DFT results

r²SCAN+D4 predicts that a sheet of β-GaS (space group P63/mmc) (2 layers) has an E_vac − E_VBM of 6.23 eV. As measured, GaS (P63/mmc) has an ionisation energy of 6.5 eV (ultraviolet photoemission in ultrahigh vacuum).

GGA-PBE predicts that the (10-10) facet of bromellite (beryllium oxide) (7.0 Å thin film) has an E_vac − E_VBM of 7.03 eV.